DFT results

[r²SCAN] SnVO4 (Cmmm): total magnetic moment per atom = 0.17 μB per atom
[r²SCAN] YBO3 (Cmcm, #63): mean atomic volume = 10.9 A^3/atom [observed: volume = 10.89 Å³/atom (diffraction)]
[r2SCAN+D4] Nb5Se2 (I4/mmm, #139): total magnetic moment per atom = 0.00 μB per atom
[r²SCAN] MgCo2Ge2 (I4/mmm, #139): mean atomic volume = 14.7 A^3/atom